DFT results

Cd2I3Cl [R-3m], sheet, 3 layers; HSE06@PBE; theoretical band gap Eg 2.9 eV
zinc-blende ZnSe [F-43m], (110) surface, 4.1 Å film; DFT-HSE06; theoretical band gap Eg 3.4 eV [experiment: bulk ZnSe (F-43m): band gap 2.6 eV (0 K)]
sodium chloride, film, in (001) orientation,, ca. 14 Å thick, outermost sodium exchanged for silver; DFT-PBE; theoretical band gap Eg 1.7 eV
scandium indium nitride Sc5InN6 [C2/m], (010) surface plane, slab thickness = 14.5 Å; optB88-vdW; theoretical band gap Eg 0.6 eV
V-Cr-Pt compound VCrPt4 [C2/m]; DFT-PBE (remark: not the ground state); theoretical band gap Eg 0.0 eV
scandium yttrium indium oxide Sc2YInO6 [R3]; DFT-HSE06; theoretical band gap Eg 5.5 eV
Hg2Zn3S5 [R3m], (11-20) surface, 3.9 Å film; HSEsol; theoretical band gap Eg 3.0 eV
B2 CoFe (110) [Pm-3m], slab thickness = 16.1 Å; PW91; theoretical band gap Eg 0.0 eV [experiment: bulk CoFe (phase not stated): band gap 0 eV (metallic, no gap)]
GeSiN2O (100) [P21], slab thickness = 19.2 Å; HSE03; theoretical band gap Eg 4.2 eV
ordered GeS0.5Se0.5 [P21/m]; DFT-PBE; theoretical band gap Eg 0.9 eV [experiment: GeS0.5Se0.5 (alloy, Pnma): band gap 1.28 eV (optical absorption)]
ordered Ta0.5Nb0.5P [Imm2]; HSEsol (remark: doubtful: the step to a band edge, which was taken from another method's bands, may not hold here); theoretical band gap Eg 0.0 eV
rock-salt europium monoxide; DFT-r2SCAN; theoretical band gap Eg 0.0 eV [experiment: band gap 1.1 eV (rocksalt)]
hafnium zirconium vanadium sulfide HfZrV2S8 [C2/m]; DFT-PBE; theoretical band gap Eg 0.0 eV
copper (110), slab thickness = 5.0 Å; DFT-PBEsol; theoretical band gap Eg 0.0 eV [experiment: bulk Cu (Fm-3m): band gap 0 eV (a metal, no gap)]
La3LuO6 [P3m1], (11-20) surface, 5.8 Å film; DFT-PBE; theoretical band gap Eg 2.5 eV
CdP4 [P21/c], (010) surface, 5.1 Å film; DFT-HSE06 (remark: doubtful: the cells may differ in a second way, such as a distortion that only some of them made, so their differences needn't come from the stated change); theoretical band gap Eg 0.7 eV [experiment: bulk CdP4 (P21/c): band gap 0.91 eV]
TaWSi4 [Cmmm], (010) surface, 4.0 Å film; r2SCAN+SOC; theoretical band gap Eg 0.0 eV
rubidium copper telluride RbCuTe [P4/nmm]; HSEsol; theoretical band gap Eg 1.4 eV
SnGe4Si [Imm2], (010) surface, 4.1 Å film, hydrogen-capped; DFT-PBEsol; theoretical band gap Eg 1.3 eV
ordered BaTe0.5Se0.5 [P4/mmm]; DFT-PBE; theoretical band gap Eg 1.7 eV
Cu2SnS3 [Cc], (010) surface, 5.7 Å film; DFT-HSE06; theoretical band gap Eg 0.8 eV
rock-salt lead selenide [Fm-3m]; DFT-HSE06; theoretical band gap Eg 0.9 eV [experiment: band gap 0.26 eV (rocksalt, direct)]
tetragonal rutile tin dioxide (001), slab thickness = 8.1 Å; DFT (LDA); theoretical band gap Eg 0.2 eV [experiment: bulk SnO2 (P42/mnm): band gap 3.5 eV (approximate)]
nickel iridium germanide NiIrGe [P4/nmm], (001) surface plane, slab thickness = 18.3 Å; DFT-PBE; theoretical band gap Eg 0.0 eV
hexagonal close-packed yttrium (10-10), slab thickness = 18.7 Å; r2SCAN+rVV10; theoretical band gap Eg 0.0 eV [experiment: bulk Y (α, P63/mmc): band gap 0 eV (a metal, no gap)]
ordered Mg2Si0.5Ge0.5 (101) [P4/mmm], slab thickness = 7.2 Å; DFT-PBE; theoretical band gap Eg 0.6 eV
ZrTi3O8 [I-42m]; DFT-HSE06; theoretical band gap Eg 4.0 eV
ordered Mg0.6Zn0.4O (010) [Immm], slab thickness = 6.4 Å; HSE06@PBE; theoretical band gap Eg 4.1 eV
Au-Cu-Sn compound AuCuSn2, film, in (10-10) orientation,, ca. 8 Å thick, outermost tin exchanged for antimony; PW91; theoretical band gap Eg 0.0 eV
scandium(III) telluride [R-3m], 2D form, layer number N = 1; LAK; theoretical band gap Eg 0.8 eV
platinum (111), slab thickness = 20.5 Å; DFT-PBEsol; theoretical band gap Eg 0.0 eV [experiment: bulk Pt (Fm-3m): band gap 0 eV (a metal, no gap)]
alpha-LiAlO2 [R-3m]; GW (G₀W₀@PBE); theoretical band gap Eg 8.9 eV